First-principles data

When Lu2TaNbO8 (lutetium tantalum niobium oxide) in #3 is calculated with PBE0@PBE, the calculated bandgap energy is 6.57 eV.
When the (11-20) facet of SnSi5 (tin silicide) in #156 (H-terminated 8.0 Å slab) is calculated with DFT (PBE), the calculated bandgap energy is 1.20 eV.
Experimentally, CdGa2Se4 (defect chalcopyrite, I-4) has a band gap of 2.43 eV (298 K). When CdGa2Se4 in P-42m is calculated with DFT (PBEsol), the calculated bandgap energy is 1.00 eV.
In experiments on SiSe2 (phase not stated), the band gap is 2.4 eV. We ran WC on silicon diselenide in #122 and found that its calculated bandgap energy is 2.51 eV.
Measurements on Zr3N4 (cubic Th3P4 type, I-43d) find a band gap of 1.6 eV (direct; spectroscopy combined with theory, soft X-ray spectroscopy). When Zr3N4 in Fd-3m is calculated with DFT (PBE), the calculated bandgap energy is 0.58 eV.
We ran rev-vdW-DF2 on Mo4S2Se3Te3 in #6 and found that its calculated bandgap energy is 0.00 eV.
We ran HSE06@PBE on HgCdS2 in P63mc and found that its calculated bandgap energy is 1.12 eV.
When Ba2TeSe in #123 is calculated with r2SCAN meta-GGA, the calculated bandgap energy is 2.12 eV.
We ran DFT-LDA on a sheet of AgNO2 in Imm2 (1 layer) and found that its calculated bandgap energy is 0.41 eV.
When Sb2Se2Te in R3m is calculated with PBE0@PBE (remark: doubtful: the step to a band edge, which was taken from another method's bands, may not hold here), the calculated bandgap energy is 0.66 eV.
When the (11-20) facet of Zn2BeS2Se in #156 (film thickness 7.5 Å) is calculated with HSE06@PBE, the calculated bandgap energy is 3.67 eV.
When the (11-20) surface of CdZnS2 in P3m1 (5.9 Å film) is calculated with PBE0@PBE, the calculated bandgap energy is 4.08 eV.
When bulk HfAl3 (I4/mmm) is measured, the band gap is 0 eV (metallic, no gap). When the (1 1 1) facet of L12 hafnium trialuminide (film thickness 7.0 Å) is calculated with DFT (PBEsol), the calculated bandgap energy is 0.00 eV.
When Li3Sb (hexagonal, P63/mmc) is measured, the band gap is 1.0 eV (n-type photocathode). When the (0001) facet of hexagonal lithium antimonide in #194 (film thickness 12.5 Å) is calculated with PBE0@PBE, the calculated bandgap energy is 1.99 eV.
When Y4Ti3NiO12 (yttrium titanium nickel oxide) in #2 is calculated with r2SCAN+rVV10 (remark: not the ground state), the calculated bandgap energy is 0.00 eV.
In experiments on WSi2 (hexagonal, P6222), the band gap is 0.4 eV (film, resistivity vs temperature). We ran DFT (PBEsol) on the (101) surface of tetragonal WSi2 in I4/mmm (9.0 Å film) and found that its calculated bandgap energy is 0.00 eV.
We ran DFT (PBEsol) on HfTi5Cr2N8 (hafnium titanium chromium nitride) in #139 (remark: not the ground state) and found that its calculated bandgap energy is 0.00 eV.
When Fe3Ni5 intermetallic in #10 is calculated with DFT-LDA, the calculated bandgap energy is 0.00 eV.
When In2PSb in #156 is calculated with PBE+D3(BJ), the calculated bandgap energy is 0.00 eV.
We ran HSE06@PBE on the (11-20) facet of Zn4S3Se in #156 (film thickness 7.6 Å) and found that its calculated bandgap energy is 3.74 eV.
We ran DFT-LDA on the (1 0 1) facet of CsMn2P2 (cesium manganese phosphide) in #139 (film thickness 3.7 Å) and found that its calculated bandgap energy is 0.00 eV.
When SrCuO2 (Cmcm) is measured, the optical gap is 1.42 eV (roughly, for light polarised along the Cu–O chains, at 300 K, by optical absorption and photoreflectance, on a single crystal). When the (001) surface of SrCuO2 in Cmcm (8.0 Å film) is calculated with DFT (PBE), the calculated bandgap energy is 0.60 eV.
When Ga4PAs3 (alloy, F-43m) is measured, the band gap is 1.72 eV (film, photoluminescence). We ran DFT (PBE) on the (0 1 0) facet of Ga4PAs3 in #8 (film thickness 8.0 Å) and found that its calculated bandgap energy is 1.12 eV.
In experiments on bulk ZrO2 (phase not stated), the band gap is 5.83 eV. We ran HSE06@PBE on the (1 0 0) facet of polar orthorhombic zirconium dioxide (film thickness 7.9 Å) and found that its calculated bandgap energy is 5.50 eV.